First-principles data

compound, space group, system, lab value, functional, remark, computed energy gap [eV]
BaZn2GaGe, I-4m2, on the lattice of BaAu2GaGe, -, HSE06 hybrid DFT, -, 0.00
ZrSi2C3, Imm2, -, -, DFT (PBEsol), -, 0.29
TiRu2CN2, P-3m1, -, -, DFT-LDA, -, 0.00
CdSe, Cmc21, -, CdSe (phase not stated): band gap = 1.7 eV (n-type electrode), evGW@r²SCAN, -, 1.58
ScAsSe3, P21/m, -, -, r²SCAN0, -, 2.00
Ni3CuSn2, P6/mmm, -, -, HISS, -, 0.00
MoN2, P-6m2, -, -, HSE06 hybrid DFT, -, 1.39
GaAlB2N4, R3m, at 3 GPa, -, HSE06 hybrid DFT, -, 3.99
ScZn3, Fm-3m, -, -, HISS, -, 0.00
ScGa2AlN4, Cmmm, +3% biaxial strain in the (010) plane, -, r2SCAN meta-GGA, -, 0.83
Ba2CaV2O8, R-3m, on the lattice of Ba2SrV2O8, -, r2SCAN meta-GGA, -, 4.17
Sc2Se3, Immm, -, Sc2Se3 (Fddd): band gap = 2.13 eV, WC, -, 0.58
YInGa, P3m1, -, -, BEEF-vdW, -, 0.00
Hf2Ge, I4/mcm, -, "band gap = 0 eV (metallic, no gap)", MS0, -, 0.00
YSc2InN4, Cmmm, +1% biaxial strain in the (001) plane, -, sX-LDA, -, 1.52
HfZrPb, P4/nmm, on the lattice of HfZrSn, -, HSEsol, -, 0.00
La2CSe, P63/mmc, -, -, HSE12s, -, 0.46
BaRhZn2, R3m, on the lattice of BaRhCu2, -, HSE12s+SOC, -, 0.00
MgCd5S4Te2, Cm, -, -, HSE06 hybrid DFT, -, 1.67
BaMg2AgIn, I4mm, -, -, HISS+SOC, -, 0.00
Cs2KZrOH5, I4mm, -, -, DFT (PBEsol), -, 1.58
Sc3AlGeO8, Cm, -, -, DD-r²SCANH, -, 6.43
ScPdAuSn, F-43m, on the lattice of ScPdCuSn, -, HSE12s+SOC, -, 0.00
Ga2O3, Pnma, -, Ga2O3 (C2/m): band gap = 4.85 eV (300 K), HSE06 hybrid DFT, "doubtful: the cells may differ in a second way, such as a distortion that only some of them made, so their differences needn't come from the stated change", 3.36
TlCdInCl6, P312, -, -, optB88-vdW, doubtful: it relaxed to a cell whose proportions differ from the given one's by over 8%, 2.83
BaAg2Se2, P-3m1, -, -, r2SCAN meta-GGA, -, 1.10
CeSnO4, P4/mmm, -, -, HSE06 hybrid DFT, -, 2.07
TiGe3O8, C2/m, on the lattice of SnGe3O8, -, r²SCANh, -, 3.02
Tl3VO4, Imm2, +1.5% uniaxial strain along [100], -, MN12-SX, -, 3.36
InGa3AlSb5, Imm2, -, -, HSE06 hybrid DFT, -, 0.80
MgZn3Se2Te2, P3m1, at 6 GPa, -, r²SCAN0, -, 2.92
Sc2InAlN4, Cmmm, -, -, HSE06 hybrid DFT, -, 2.07